Calculations on RuNi2Si6 in #164 (biaxial ε∥ = +2.4%, (0001) plane) with LAK yield a density of electronic states g(E) within roughly 0.2 eV on either side of the Fermi level of 0.247 states/eV per atom.
With DFT-r2SCAN, we obtain for CoGe2 in Cmce a formation energy of -0.04 eV per atom.
With DFT-PBEsol, we obtain for Fe2Rh3In in #164 (biaxial ε∥ = +1%, (11-20) plane) a relative change in the (11-20) interplanar spacing of -0.949 %.
With TPSS, we obtain for SnSiGeO6 in P2 (remark: doubtful) a hole effective mass (harmonic mean over directions) of 2.690 m0.
Calculations on HfSnO4 in #65 (uniaxially strained by -1.5% along [010]) with SCAN yield a mean atomic volume of 12.0 Å³ per atom.
With PBE+U, we obtain for K6Co2O5 in #136 a net magnetic moment μ of 0.00 μB per atom.
With PET-MAD-S 1.6 (machine-learned potential), we obtain for CdAlS2F in P4/mmm a mean atomic volume of 16.2 Å³ per atom.
Calculations on Ti3SeS2 in #187 with DFT-PBE yield a formation energy of -1.35 eV per atom.
Calculations on cubic SrSnO3 in Pm-3m with DFT-PBEsol yield a CBM effective mass of 0.15 m0.
Calculations on LiF2 in Cmce (on the lattice of AgF2) with rVV10 yield an average nearest-neighbor distance of 1.941 angstrom and a ⟨d⟩ from the Li site to its 4 NNs of 1.941 angstrom.
With DFT (LDA), we obtain for WC-type MoN a density of electronic states g(E) within roughly 0.2 eV on either side of the Fermi level of 0.517 states/eV per atom and an average band velocity magnitude at EF of 6.524 10⁵ m/s.
Calculations on RbLiAu2 in #123 with DFT-PBEsol (remark: without LO-TO splitting) yield a highest-frequency Γ mode without LO–TO splitting of 295 cm^-1.
Calculations on Sc2ZrAs2S2 in Pmmm (-3% biaxial strain in the (010) plane) with DFT-PBEsol yield a mean atomic volume of 19.6 Å³ per atom.
With DFT-PBEsol, we obtain for IrPtSi2 in #11 (biaxial ε∥ = +1.5%, (010) plane) a density of electronic states g(E) within roughly 0.2 eV on either side of the Fermi level of 0.160 states/eV per atom, an energy relative to the unstrained structure of 7.600 meV per atom and an average in-plane stress (tensile positive) of 5.400 GPa.
With GLLB-SC, we obtain for cubic perovskite CsCdF3 in #221 (+3.6% strain along [001], no Poisson relaxation) a theoretical E_gap of 6.19 eV.
With RPBE, we obtain for AlCu in #129 a mean atomic volume of 14.2 Å³ per atom. Experimentally, AlCu (C2/m) has a volume of 14.03 Å³/atom (diffraction).